Within HSE06+D3, L12 CoPt3 is found to have a volume of 14.1 Å³ per atom. In experiments on it, the volume is 14.06 Å³/atom (diffraction).
tetragonal Mn2B (I4/mcm, No. 140) was studied in PBE+D3, where its formation energy equals -0.48 eV per atom. In the lab, Mn2B (I4/mcm) shows a formation enthalpy of -91.6 kJ/mol (tetragonal, 298 K).
Within HSE06+D3, chalcopyrite ZnSnAs2 (I-42d, No. 122) is found to have an isotropic shear modulus of 36.7 GPa, an isotropic Young's modulus of 93.5 GPa, an isotropic Poisson's ratio of 0.273, an elastic constant C11 of 99.7 GPa, an elastic constant C12 of 52.9 GPa and an elastic constant C13 of 52.7 GPa. In the lab, it shows a Young's modulus of 98 GPa.
zinc-blende BAs was studied in PBE+D3, where its static dielectric constant equals 9.8.
Within BLYP, orthorhombic perovskite NaOsO3 is found to have an elastic constant C33 of 245 GPa, an elastic constant C44 of 65.9 GPa and an elastic constant C66 of 68.6 GPa.
Within BEEF-vdW, half-Heusler TiCoSb is found to have a bulk modulus of 137 GPa.
Within DFT-PBE, zinc-blende HgSe is found to have a lattice constant a of 6.264 Å. Measurements on HgSe (F-43m) find a = 6.07 Å (zinc blende, 300 K).
B2 CoAl (Pm-3m) was studied in rVV10, where its lattice constant a equals 2.860 Å. Measurements on it find a = 2.854 Å (β).
Within revPBE+D3, hexagonal close-packed Re is found to have a volume of 14.5 Å³ per atom. Measurements on it find a volume of 14.71 Å³/atom (diffraction).
Within DFT-r2SCAN, B3 Cd4 O10 Y1 (Cm, No. 8) is found to have a formation energy of -2.24 eV per atom.
Within r2SCANh, Ba3 Ge1 S5 (Pnma, No. 62) is found to have a computed least direct gap of 3.30 eV. In the lab, it shows a band gap of 3.0 eV (orthorhombic, single crystal).
Within B3LYP, hexagonal Ce2O3 is found to have a volume of 16.4 Å³ per atom. Measurements on Ce2O3 (P321) find a volume of 15.80 Å³/atom (diffraction).